First-principles data

[HSE06] GaAl2P3 [Cc]: HSE06 maximum zone-center phonon frequency without the non-analytical term correction = 448 cm-1, HSE06 integrated intensity of the strongest infrared band = 730 km/mol per formula unit, total IR intensity per unit volume (HSE06) = 22.14 km/mol per Å³, HSE06 IR intensity ratio I_max/ΣI = 27 %, ν (strongest IR line, HSE06) = 442 cm-1
[HSE06] 3R-silver ferrite: HSE06 maximum zone-center phonon frequency without the non-analytical term correction = 643 cm-1, HSE06 integrated intensity of the strongest infrared band = 2118 km/mol per formula unit, total IR intensity per unit volume (HSE06) = 58.50 km/mol per Å³, HSE06 IR intensity ratio I_max/ΣI = 72 %, ν (strongest IR line, HSE06) = 306 cm-1; vs experiment: highest zone-centre phonon = 645 cm⁻¹ (3R delafossite, single crystal, 300 K, Raman spectroscopy)
[HSE06+D3] InSbSe [Pnma] (remark: relaxed again to a volume 9% smaller than its try's): HSE06 maximum zone-center phonon frequency without the non-analytical term correction = 229 cm-1, Raman scattering efficiency of the strongest peak above 50 cm⁻¹ (HSE06) = 21848.9 10⁻⁹ per cm and steradian, HSE06 area fraction of the strongest peak in the Raman spectrum = 26 %, sum of HSE06 scattering efficiencies of all Raman peaks above 50 cm⁻¹ excluding longitudinal optical phonons = 85049.8 10⁻⁹ per cm and steradian
[HSE06] CuZn2AlTe4 [I-42m]: HSE06 maximum zone-center phonon frequency without the non-analytical term correction = 309 cm-1, HSE06 integrated intensity of the strongest infrared band = 507 km/mol per formula unit, total IR intensity per unit volume (HSE06) = 6.11 km/mol per Å³, HSE06 IR intensity ratio I_max/ΣI = 37 %, ν (strongest IR line, HSE06) = 309 cm-1
[HSE06] alpha-copper(II) iodate: HSE06 maximum zone-center phonon frequency without the non-analytical term correction = 841 cm-1, HSE06 integrated intensity of the strongest infrared band = 1170 km/mol per formula unit, total IR intensity per unit volume (HSE06) = 37.53 km/mol per Å³, HSE06 IR intensity ratio I_max/ΣI = 23 %, ν (strongest IR line, HSE06) = 764 cm-1
[HSE06] Ga2AlN3 [Cmc21]: HSE06 maximum zone-center phonon frequency without the non-analytical term correction = 724 cm-1, HSE06 integrated intensity of the strongest infrared band = 1656 km/mol per formula unit, total IR intensity per unit volume (HSE06) = 86.53 km/mol per Å³, HSE06 IR intensity ratio I_max/ΣI = 29 %
[HSE06] RbCdScTe3 [Cmcm]: HSE06 maximum zone-center phonon frequency without the non-analytical term correction = 225 cm-1, Raman scattering efficiency of the strongest peak above 50 cm⁻¹ (HSE06) = 1089.5 10⁻⁹ per cm and steradian, sum of HSE06 scattering efficiencies of all Raman peaks above 50 cm⁻¹ excluding longitudinal optical phonons = 2720.8 10⁻⁹ per cm and steradian, HSE06 area fraction of the strongest peak in the Raman spectrum = 40 %
[HSE06] ilmenite-type CaPbO3 [R-3]: HSE06 maximum zone-center phonon frequency without the non-analytical term correction = 572 cm-1, Raman scattering efficiency of the strongest peak above 50 cm⁻¹ (HSE06) = 544.3 10⁻⁹ per cm and steradian, sum of HSE06 scattering efficiencies of all Raman peaks above 50 cm⁻¹ excluding longitudinal optical phonons = 938.9 10⁻⁹ per cm and steradian, HSE06 area fraction of the strongest peak in the Raman spectrum = 58 %, position of the strongest Raman peak (HSE06) = 572 cm-1